DFT results

Task: estimate the r2SCAN result for Co3Ir2 (space group C2/m).
Answer: maximum on-site magnetic moment 2.09 μB, magnetization 1.31 T, Fermi-level spin polarization magnitude 49 % and energy by which FM order is favored over the best competing order 27 meV per magnetic atom

Task: estimate the r2SCAN result for Ag14O37Sb12 (space group Imm2) (remark: the magnetic order is undecided).
Answer: maximum on-site magnetic moment 0.39 μB, magnetization 0.01 T, Fermi-level spin polarization magnitude 61 % and energy by which FM order is favored over the best competing order 0.0 meV per magnetic atom

Task: estimate the r2SCAN result for La3Al2CrO9 (space group C2).
Answer: maximum on-site magnetic moment 2.31 μB, magnetization 0.00 T and energy by which FM order is favored over the best competing order -37 meV per magnetic atom

Task: estimate the r2SCAN result for CoGa2Ir (space group Fm-3m).
Answer: maximum on-site magnetic moment 1.23 μB, magnetization 0.00 T, Fermi-level spin polarization magnitude 0.00 % and energy by which FM order is favored over the best competing order -93 meV per magnetic atom

Task: estimate the r²SCAN+U result for Ba4CrMn4O32S7 (space group P3) (remark: the magnetic order is undecided).
Answer: maximum on-site magnetic moment 4.30 μB, magnetization 0.00 T and energy by which FM order is favored over the best competing order -1 meV per magnetic atom

Q: What does r2SCAN give for BaGeOZr2 (space group P4/nmm) (remark: the magnetic order is undecided)?
A: The maximum on-site magnetic moment is 0.07 μB, the magnetization is 0.02 T, the Fermi-level spin polarization magnitude is 1 % and the energy by which FM order is favored over the best competing order is 1 meV per magnetic atom.

Q: What does r2SCAN give for Fe2Ge (space group Pbcm)?
A: The maximum on-site magnetic moment is 2.79 μB, the magnetization is 1.53 T, the Fermi-level spin polarization magnitude is 58 % and the energy by which FM order is favored over the best competing order is 26 meV per magnetic atom.

Q: What does r²SCAN+U+rVV10 give for CuSi2O5 (space group C2/m) (remark: the magnetic order is undecided)?
A: The maximum on-site magnetic moment is 0.72 μB, the magnetization is 0.10 T and the energy by which FM order is favored over the best competing order is 0.0 meV per magnetic atom.

Task: estimate the r2SCAN result for HfO28Si8TcY6 (space group P1) (remark: the magnetic order is undecided).
Answer: maximum on-site magnetic moment 3.42 μB, magnetization 0.10 T and energy by which FM order is favored over the best competing order 0.0 meV per magnetic atom

Q: What does r2SCAN give for CuNi2Pt9ScZn3 (space group Pmmm) (remark: the magnetic order is undecided)?
A: The maximum on-site magnetic moment is 1.03 μB, the magnetization is 0.00 T, the Fermi-level spin polarization magnitude is 0.00 % and the energy by which FM order is favored over the best competing order is -2 meV per magnetic atom.

Task: estimate the r²SCAN+U result for Nb7V8O28(PO4) (space group P1) (remark: the magnetic order is undecided).
Answer: maximum on-site magnetic moment 1.50 μB, magnetization 0.09 T and energy by which FM order is favored over the best competing order -26 meV per magnetic atom

Task: estimate the r²SCAN+U result for Al3CrO6 (space group R3).
Answer: maximum on-site magnetic moment 2.42 μB, magnetization 0.00 T and energy by which FM order is favored over the best competing order -1.6 meV per magnetic atom

Task: estimate the r²SCAN+rVV10 result for Sb2Ti (space group C2/m) (remark: the magnetic order is undecided).
Answer: maximum on-site magnetic moment 0.18 μB, magnetization 0.02 T, Fermi-level spin polarization magnitude 24 % and energy by which FM order is favored over the best competing order 0.0 meV per magnetic atom

Q: What does r2SCAN give for AsGe15MoSi31Sn16 (space group P1)?
A: The maximum on-site magnetic moment is 0.74 μB, the magnetization is 0.00 T and the energy by which FM order is favored over the best competing order is -1 meV per magnetic atom.

Task: estimate the r²SCAN+U result for O10SrV4 (space group P-1) (remark: the magnetic order is undecided).
Answer: maximum on-site magnetic moment 0.66 μB, magnetization 0.12 T and energy by which FM order is favored over the best competing order 0.0 meV per magnetic atom

Q: What does r²SCAN+U give for Ba4Mn5O18Rb2Te (space group R-3m)?
A: The maximum on-site magnetic moment is 2.69 μB, the magnetization is 0.00 T and the energy by which FM order is favored over the best competing order is -64 meV per magnetic atom.

Experiment gives CuWO4 (P-1) an ordered moment of 0.67 μB (triclinic cuproscheelite, for Cu).
Q: What does r²SCAN+U give for triclinic CuWO4 (space group P-1)?
A: The maximum on-site magnetic moment is 0.68 μB, the magnetization is 0.00 T and the energy by which FM order is favored over the best competing order is -14 meV per magnetic atom.

Q: What does r2SCAN give for FeGeIrRu (space group P4/nmm)?
A: The maximum on-site magnetic moment is 3.36 μB, the magnetization is 0.96 T, the Fermi-level spin polarization magnitude is 21 % and the energy by which FM order is favored over the best competing order is 32 meV per magnetic atom.

Q: What does r2SCAN give for Al13Ti4Zr3 (space group P4/mmm) (remark: the magnetic order is undecided)?
A: The maximum on-site magnetic moment is 0.51 μB, the magnetization is 0.04 T, the Fermi-level spin polarization magnitude is 7 % and the energy by which FM order is favored over the best competing order is 0.0 meV per magnetic atom.

Q: What does r²SCAN+rVV10 give for Mg4MnO5 (space group I4/m)?
A: The maximum on-site magnetic moment is 4.10 μB, the magnetization is 0.00 T and the energy by which FM order is favored over the best competing order is -38 meV per magnetic atom.

Q: What does r2SCAN give for Ba4CuMnRh4 (space group P2/m) (remark: the magnetic order is undecided)?
A: The maximum on-site magnetic moment is 3.85 μB, the magnetization is 0.02 T, the Fermi-level spin polarization magnitude is 8 % and the energy by which FM order is favored over the best competing order is -75 meV per magnetic atom.

Task: estimate the r2SCAN result for GaO32Ti15 (space group C2) (remark: the magnetic order is undecided).
Answer: maximum on-site magnetic moment 0.15 μB, magnetization 0.02 T and Fermi-level spin polarization magnitude 73 %

Q: What does r2SCAN give for Ba4Cu4La2O17Ta2 (space group P4/mmm)?
A: The maximum on-site magnetic moment is 0.53 μB, the magnetization is 0.00 T, the Fermi-level spin polarization magnitude is 0.00 % and the energy by which FM order is favored over the best competing order is -40 meV per magnetic atom.

Q: What does r²SCANh give for C5Ca2MgMn2N10 (space group C2/m)?
A: The maximum on-site magnetic moment is 4.26 μB, the magnetization is 0.00 T and the energy by which FM order is favored over the best competing order is -23 meV per magnetic atom.

Q: What does r2SCAN give for CoAl (space group Imma)?
A: The maximum on-site magnetic moment is 1.33 μB, the magnetization is 0.57 T, the Fermi-level spin polarization magnitude is 11 % and the energy by which FM order is favored over the best competing order is 67 meV per magnetic atom.

Task: estimate the r²SCAN+U result for Cr2KO4 (space group P2_1/m) (remark: the magnetic order is undecided).
Answer: maximum on-site magnetic moment 2.15 μB, magnetization 0.63 T, Fermi-level spin polarization magnitude 100 % and energy by which FM order is favored over the best competing order 0.2 meV per magnetic atom

Q: What does r2SCAN give for CoFeHf (space group Imma)?
A: The maximum on-site magnetic moment is 2.51 μB, the magnetization is 0.80 T, the Fermi-level spin polarization magnitude is 32 % and the energy by which FM order is favored over the best competing order is 58 meV per magnetic atom.

Q: What does r²SCAN+U give for MnGeTeO6 (space group P312)?
A: The maximum on-site magnetic moment is 4.35 μB, the magnetization is 0.00 T and the energy by which FM order is favored over the best competing order is -4 meV per magnetic atom.

Task: estimate the r2SCAN result for CuFe2 (space group C2/m) (remark: the magnetic order is undecided).
Answer: maximum on-site magnetic moment 2.85 μB, magnetization 1.77 T, Fermi-level spin polarization magnitude 52 % and energy by which FM order is favored over the best competing order 1 meV per magnetic atom

Q: What does r²SCAN+rVV10 give for O14Ru3Sr6 (space group P3)?
A: The maximum on-site magnetic moment is 1.55 μB, the magnetization is 0.00 T and the energy by which FM order is favored over the best competing order is -14 meV per magnetic atom.

Task: estimate the r²SCAN+U+rVV10 result for CuN2O6 (space group Pmc2_1).
Answer: maximum on-site magnetic moment 0.70 μB, magnetization 0.00 T and energy by which FM order is favored over the best competing order -15.6 meV per magnetic atom

Q: What does r²SCAN+U give for Sr2CuNi2GaTe2O12 (space group P-1)?
A: The maximum on-site magnetic moment is 1.69 μB, the magnetization is 0.00 T and the energy by which FM order is favored over the best competing order is -4 meV per magnetic atom.